DFT results

Calculations on Sr7ClF13 (P3) with r2SCAN (remark: without LO-TO splitting) yield a highest phonon wavenumber at q = 0 (without LO–TO splitting) of 383 cm-1.

With r2SCAN, we obtain for Na₃CoH₆ (R3̄, No. 148) (remark: without LO-TO splitting) a highest phonon wavenumber at q = 0 (without LO–TO splitting) of 1971 cm-1.

Calculations on TaWO5(ClO2) (P-1) with r2SCAN+rVV10 (remark: without LO-TO splitting) yield a highest phonon wavenumber at q = 0 (without LO–TO splitting) of 1007 cm-1.

Calculations on CsTl(NO₃)₂ (P6̄m2, No. 187) with r2SCAN (remark: without LO-TO splitting) yield a highest phonon wavenumber at q = 0 (without LO–TO splitting) of 1394 cm-1.

Calculations on NaLaS₂ (R3̄m, No. 166) with r2SCAN+rVV10 (remark: without LO-TO splitting) yield a highest phonon wavenumber at q = 0 (without LO–TO splitting) of 250 cm-1.

Calculations on ZnBr₃Cl (P2₁/m, No. 11) with r2SCAN+rVV10 (remark: without LO-TO splitting) yield a highest phonon wavenumber at q = 0 (without LO–TO splitting) of 250 cm-1.

With r2SCAN+rVV10, we obtain for AgSb₂Se₃Cl (P2₁/m, No. 11) (remark: without LO-TO splitting) a highest phonon wavenumber at q = 0 (without LO–TO splitting) of 208 cm-1.

With r2SCAN+rVV10, we obtain for CrO₃ (Cmcm, No. 63) (remark: without LO-TO splitting) a highest phonon wavenumber at q = 0 (without LO–TO splitting) of 1063 cm-1.

Calculations on NdVO4 (I41/amd) with r2SCAN (remark: without LO-TO splitting) yield a highest phonon wavenumber at q = 0 (without LO–TO splitting) of 898 cm-1. When it is measured, the highest zone-centre phonon is 871 cm⁻¹ (Raman).

With r2SCAN, we obtain for Cs₄CaF₆ (R3̄m, No. 166) (remark: without LO-TO splitting) a highest phonon wavenumber at q = 0 (without LO–TO splitting) of 363 cm-1.

Calculations on half-Heusler ScPdSb (F-43m) with r2SCAN (remark: without LO-TO splitting) yield a highest phonon wavenumber at q = 0 (without LO–TO splitting) of 213 cm-1.

With r2SCAN, we obtain for RbCaIrH6 (P3m1) (remark: without LO-TO splitting) a highest phonon wavenumber at q = 0 (without LO–TO splitting) of 2063 cm-1.

With r2SCAN, we obtain for NaAlSiS₄ (I4̄, No. 82) (remark: without LO-TO splitting) a highest phonon wavenumber at q = 0 (without LO–TO splitting) of 530 cm-1.

With r2SCAN+rVV10, we obtain for CsTlBi₂S₄ (R3̄m, No. 166) (remark: without LO-TO splitting) a highest phonon wavenumber at q = 0 (without LO–TO splitting) of 262 cm-1.

With r2SCAN, we obtain for MgZrCl6 (Fm-3m) (remark: without LO-TO splitting) a highest phonon wavenumber at q = 0 (without LO–TO splitting) of 367 cm-1.

Calculations on NbCl₅ (I4/m, No. 87) with r2SCAN+rVV10 (remark: without LO-TO splitting) yield a highest phonon wavenumber at q = 0 (without LO–TO splitting) of 379 cm-1.

With r2SCAN+D4, we obtain for HgZrO₃ (C2/m, No. 12) (remark: without LO-TO splitting) a highest phonon wavenumber at q = 0 (without LO–TO splitting) of 746 cm-1.

Calculations on Ac₂MgZrO₆ (P2₁/c, No. 14) with PBEsol (remark: without LO-TO splitting) yield a highest phonon wavenumber at q = 0 (without LO–TO splitting) of 748 cm-1.

Calculations on La₂AlO₃N (I4mm, No. 107) with r2SCAN (remark: without LO-TO splitting) yield a highest phonon wavenumber at q = 0 (without LO–TO splitting) of 643 cm-1.

Calculations on Li3InTe2I2 (R-3m) with r2SCAN+rVV10 (remark: without LO-TO splitting) yield a highest phonon wavenumber at q = 0 (without LO–TO splitting) of 308 cm-1.

Calculations on Be2VO3F3 (C2) with LDA (remark: without LO-TO splitting) yield a highest phonon wavenumber at q = 0 (without LO–TO splitting) of 1086 cm-1.

Calculations on Cs8Ta7SbF48 (R-3) with r2SCAN (remark: without LO-TO splitting) yield a highest phonon wavenumber at q = 0 (without LO–TO splitting) of 686 cm-1.

With r2SCAN+rVV10, we obtain for BaGa₂SiS₆ (P1, No. 1) (remark: without LO-TO splitting) a highest phonon wavenumber at q = 0 (without LO–TO splitting) of 541 cm-1.

With r2SCAN, we obtain for Cs₂W₂O₇ (P3̄m1, No. 164) (remark: without LO-TO splitting) a highest phonon wavenumber at q = 0 (without LO–TO splitting) of 1004 cm-1.

With PBEsol, we obtain for BiTaO4 (C2/c) (remark: without LO-TO splitting) a highest phonon wavenumber at q = 0 (without LO–TO splitting) of 748 cm-1.

With r2SCAN+rVV10, we obtain for LuAlF₆ (R3̄, No. 148) (remark: without LO-TO splitting) a highest phonon wavenumber at q = 0 (without LO–TO splitting) of 635 cm-1.

With HSE06, we obtain for Lu(SeO₃)F (P2₁/m, No. 11) (remark: without LO-TO splitting) a highest phonon wavenumber at q = 0 (without LO–TO splitting) of 897 cm-1.

With r2SCAN, we obtain for NaAsTe2 (R-3m) (remark: without LO-TO splitting) a highest phonon wavenumber at q = 0 (without LO–TO splitting) of 192 cm-1.

Calculations on CaTa2O6 (P-31m) with HSE06 (remark: without LO-TO splitting) yield a highest phonon wavenumber at q = 0 (without LO–TO splitting) of 777 cm-1.

Calculations on Zr(HPO₃)₂ (P3̄m1, No. 164) with r2SCAN (remark: without LO-TO splitting) yield a highest phonon wavenumber at q = 0 (without LO–TO splitting) of 2527 cm-1.

With r2SCAN, we obtain for SrSnO₃ (R3̄c, No. 167) (remark: without LO-TO splitting) a highest phonon wavenumber at q = 0 (without LO–TO splitting) of 767 cm-1.

Calculations on BeBrCl (Pmm2, No. 25) with r2SCAN+rVV10 (remark: without LO-TO splitting) yield a highest phonon wavenumber at q = 0 (without LO–TO splitting) of 615 cm-1.